Simulation summary

DFT (PBEsol) predicts that ordered Mg0.5Zn0.5O in Cm has a volume of 12 Å^3/atom.
DFT (PBEsol) predicts that Ti3NbC4 in Pm-3m has a calculated density of 5.786 g/cm^3, an average nearest-neighbor distance of 2.169 Å, a cell length a of 4.338 Å, an average bond length from Ti to its 6 closest atoms of 2.169 Å and an average bond length from Nb to its 6 closest atoms of 2.169 Å.
DFT (PBE) predicts that C11b tungsten silicide(1 1 0) (11.3 Å thick) (remark: doubtful: it includes the strain energy of another functional's geometry) has a specific surface energy of 2.3 J m-2.
SCAN predicts that a neutral interstitial nitrogen atom (N_i) in RuPt in P-6m2 (36-atom supercell) has a N(E) within ~0.4 eV of EF of 1.214 states/eV per atom.
SevenNet-0 (machine-learned potential) gives Cs2TiPCl in P-6m2 a bulk modulus K of 21 GPa.
PBE+D3(BJ) gives a neutral vacant molybdenum site (Va_Mo) (next to 6 Se) in ordered MoSe1.5Te0.5 in P-3m1 (36-atom supercell) an average outward movement of the atoms coordinating the defect site of -0.007 Å and a maximum atomic displacement in the host lattice of 0.047 Å.
DFT (LDA) predicts that selenium replacing phosphorus (Se_P) (site 3 of 3) in a sheet of silicon monophosphide (SiP) (on 1 of 18 sublattice sites) (remark: doubtful) has a work function Φ of 4.3 eV.
DFT (r2SCAN) gives a neutral vacant hafnium site (Va_Hf) in Ti2HfCN2 in Imm2 (30-atom supercell) a N(E) within ~0.4 eV of EF of 0.270 states/eV per atom.
LDA (VWN) gives NiCdSb4 in P21/c a theoretical electronic band gap of 0.0 eV.
DFT (PBE) gives MgCu2 in Fd-3m a cell length a of 7.058 Å. When MgCu2 (Fd-3m) is measured, a = 7.08 Å (C15).
DFT (r2SCAN) predicts that CaBi2(0 0 1) in Cmcm (4.5 Å thick) has a specific surface energy of 0.5 J m-2.
DFT (LDA) predicts that SrCuNiAs2 in I-4m2 (remark: doubtful: it includes the strain energy of another functional's geometry) has a formation energy of -0.6 eV per atom.
DFT (PBEsol) predicts that In3GaSbN3 in Pm has a volume of 18 Å^3/atom.
DFT (r2SCAN) predicts that the (100) surface of GaNbO4 in I-4m2 (5.7 Å film) has a specific surface energy of 0.9 J m-2.
DFT (LDA) predicts that a neutral vacant copper site (Va_Cu) (site 2 of 3) in η2-AlCu (30-site supercell, μ_Cu at the Cu-rich limit) (remark: doubtful: it includes the strain energy of another functional's geometry) has a formation enthalpy of 1.2 eV.
HSE06@PBE predicts that a neutral vacant sulfur site (Va_S) in a sheet of moly disulfide (MoS2) (biaxial strain ε∥ = +1.5%, cell size 36 atoms) has an electron affinity (EA) of 4.3 eV.
DFT (PBE) predicts that a neutral S vacancy in ZnS in I-4m2 (under -1.2% of biaxial strain in the (001) plane, 32-atom cell) has a theoretical largest Eg near the Fermi energy of 2.049 eV and a theoretical energy of the lowest unoccupied state relative to the highest occupied state of 2.049 eV. Measurements on undoped ZnS (sphalerite, F-43m) find a band gap of 3.6 eV (at Γ).
DFT (LDA) predicts that a two-dimensional (2D) nanosheet of hafnium trisulphide (HfS3) in P2_1/m (2L) has an IP of 6.0 eV.
DFT (PBEsol) gives a neutral C interstitial in ZrNbN2 in Pmma (32-atom cell) a maximum atomic displacement in the host lattice of 0.662 Å.
DFT (r2SCAN) gives gallium monoarsenide (GaAs) a theoretical largest Eg near the Fermi energy of 0.930 eV and a theoretical energy of the lowest unoccupied state relative to the highest occupied state of 0.930 eV. As measured, it has a band gap of 1.42 eV (298 K, direct).
DFT (PBEsol) gives bismuth replacing tin (Bi_Sn) in MoSnSi in P3_212 (on 1 of 9 sublattice sites) a cell length a of 4.927 Å, a lattice constant c of 7.015 Å, an average distance from the dopant site to its 10 nearest neighbors of 2.874 Å and a relative variation of the volume per atom of 1.448 %.
DFT (r2SCAN) predicts that tin replacing bismuth (Sn_Bi) in a sheet of Bi2Sb2S3Te3 (on 1 of 4 sublattice sites) (remark: doubtful) has a work function Φ of 5.2 eV.
PET-OMAD-S+D3(BJ) (machine-learned potential) predicts that ordered GaTe0.5Se0.5 in P-3m1 has an elastic stiffness coefficient c44 of 14.34 GPa.
DFT (LDA) gives a sheet of Sb3GaSe3STe2 (remark: doubtful) an electron affinity (EA) of 4.9 eV.
DFT (LDA) gives Ba2ZnO3 in C2/c a theoretical minimum direct energy gap of 2.948 eV.
DFT (PBE) gives the (11-20) surface of SnSi2 in P3m1 (6.2 Å film, hydrogen-capped) an electron affinity (EA) of 3.3 eV.
DFT (PBEsol) gives ZrSiC2(11-20) in R3m (9.9 Å thick) an IP of 3.7 eV.
DFT (PBE) predicts that Sr2SnRuO6 in I4/m (remark: not the ground state) has a volume of 13 Å^3/atom.
r²SCANh gives erbium replacing hafnium (Er_Hf) in ordered Ti0.5Hf0.5O2 in F-43m (on 1 of 4 sublattice sites) (remark: doubtful) a theoretical largest Eg near the Fermi energy of 5.156 eV. Experimentally, Ti0.5Hf0.5O2 (orthorhombic, Pbcn) has an optical gap of 3.42 eV (nanostructure, nanocrystalline sputtered film, allowed indirect transition, optical transmission).
DFT (PBEsol) predicts that Na2MnCl4 in Pbam has a cell length a of 6.885 Å, a unit cell dimension b of 11.75 Å and a lattice constant c of 3.806 Å. As measured, it has a = 6.93, b = 11.86, c = 3.86 Å (diffraction, on the paper's own axes).
DFT (LDA) predicts that ordered PdGe0.5Si0.5(0 0 1) in P2_1/m (12.6 Å thick) has a work function Φ of 4.8 eV.
SevenNet-0 (machine-learned potential) predicts that tin replacing boron (Sn_B) in In2BAs3 in P3m1 ((0001) biaxial strain ε∥ = +3% (ordered-cell indexing), 1 of 4 sublattice sites) (remark: doubtful: the cells may differ in a second way, such as a distortion that only some of them made, so their differences needn't come from the stated change) has a substitution energy of -3.0 eV.